According to SCAN0, a cadmium-for-mercury substitution in cinnabar (mercuric sulfide) [P3221] (16.7% Cd doping) has a theoretical widest gap near the Fermi level of 3.227 eV and a theoretical gap between filled and empty levels of 3.227 eV. In the lab, undoped HgS (α (cinnabar, hexagonal), P3121) shows a band gap of 2.0 eV. At the AM05 level, a neutral P vacancy (next to 1 P) in InGaP2 [R-3m] (32-atom cell, from the pure elements) (remark: doubtful: it includes the strain energy of another functional's geometry) shows a formation energy of 1.3 eV. According to GGA-PBEsol, the MgScZr(100) surface [I4mm] (8.0 Å thick film) has a density of states within about 0.2 eV of the Fermi level of 1.105 states/eV per atom. At the LDA level, the MgPt2Al(100) surface [I4/mmm] (4.1 Å thick film) (remark: doubtful) shows a work function of 4.4 eV. At the HSE level, neutral antisite zinc on the cadmium sublattice in MgCdZn2Te4 [Pm] (32 atoms per supercell) shows a theoretical widest gap near the Fermi level of 1.992 eV and a theoretical gap between filled and empty levels of 1.992 eV. At the vdW-DF level, In5GaN2As4 [Cm] (remark: doubtful: it includes the strain energy of another functional's geometry) shows a formation energy of 0.1 eV/atom. At the SevenNet-0 (machine-learned potential) level, a hafnium-for-titanium substitution in TiRh3In2 [P4/mmm] (1/4 substitution) shows a substitution energy of -0.2 eV. At the GGA-PBEsol level, Pd3Au2In2Sn [R3m] shows a formation energy of -0.3 eV/atom. According to GGA-PBEsol, neutral antisite sulfur on the titanium sublattice in a sheet of titanium trisulphide (TiS3) (32 atoms per supercell) (remark: doubtful) has an ionization energy of 5.1 eV. At the BEEF-vdW level, a neutral Ti vacancy in TiCuSb [I4/mmm] (30-atom cell) shows a density of states within about 0.4 eV of the Fermi level of 0.567 states/eV per atom. At the LDA level, the HfNbCN(11-20) surface [P3m1] (7.8 Å thick film) shows a density of states within about 0.2 eV of the Fermi level of 0.558 states/eV per atom. According to r2SCAN+rVV10, Mg3Au2In [Pmc21] has a density of states within about 0.4 eV of the Fermi level of 0.270 states/eV per atom. At the vdW-DF-cx level, the IrRh2Pt(11-20) surface [R-3m] (6.8 Å thick film) shows a work function of 4.6 eV. According to SevenNet-l3i5 (machine-learned potential), BaPbAl4O8 [Pm] has a bulk modulus of 71 GPa. According to r2SCAN+D3(BJ)-ATM, Ag3Zn2Al6 [R-3m] has a density of states within about 0.4 eV of the Fermi level of 0.310 states/eV per atom. According to HSE, the Mg3Y3Pd2Au(10-10) surface [P-62m] (19.3 Å thick film) (remark: doubtful: it includes the strain energy of another functional's geometry) has a surface energy of 1.2 J/m2. According to HSE, a bromine-for-oxygen substitution in cubic magnesium dioxide (1/32 substitution) has a theoretical widest gap near the Fermi level of 3.181 eV, a theoretical gap between filled and empty levels of 3.181 eV, a net spin moment of the cell of 1 μB and a largest spin moment on one atom of 0.595 μB. As measured, MgO2 (Pa-3) has an optical gap of 4.41 eV (nanostructure, UV-Vis absorption). According to r²SCAN, the AgAl5(10-10) surface [P-3m1] (5.0 Å thick film) has a mean distance to the nearest neighbour of 2.576 Å, a distance between the film's outermost nuclei of 3.110 Å and a shortest distance between two atoms of 2.531 Å. According to GGA-PBEsol, breathing pyrochlore CuGaCr4S8 (remark: not the ground state; doubtful: the moment doesn't fit the electron count, so bands are partly filled on this k-mesh) has a density of states within about 0.4 eV of the Fermi level of 0.272 states/eV per atom, a spin polarisation near the Fermi level of 75.02 % and a largest spin moment on one atom of 2.700 μB. Experiment gives CuGaCr4S8 (F-43m) an ordered moment of 2.47 μB (for Cr, 2 K, powder neutron diffraction). At the GGA-PBEsol level, neutral antisite cadmium on the zinc sublattice (site 1 of 4) in Cd3Zn4O7 [Cm] (28-atom cell, μi = μi(pure element)) shows a formation energy of 1.0 eV. According to SCAN, Li substituting for Cu (site 2 of 3) in AuCu2Sn [Amm2] (25% Li) has a density of states within about 0.4 eV of the Fermi level of 0.259 states/eV per atom. According to r2SCAN+D3(BJ), Sc substituting for Zr (site 1 of 3) in Zr5P2Se4 [C2/m] (1 in 15) has a substitution energy of -0.6 eV. At the r2SCAN+SOC level, a gold-for-platinum substitution (next to 6 Mg and 3 Sc) in MgScPt [P31m] (1/18 substitution) (remark: doubtful: it includes the strain energy of another functional's geometry) shows a substitution energy of 0.9 eV. According to rVV10, a (0001) thin film of Ba2NiF6 (roughly 9 angstroms thick, using the ordered phase's crystallographic axes) has an electron affinity of 2.3 eV.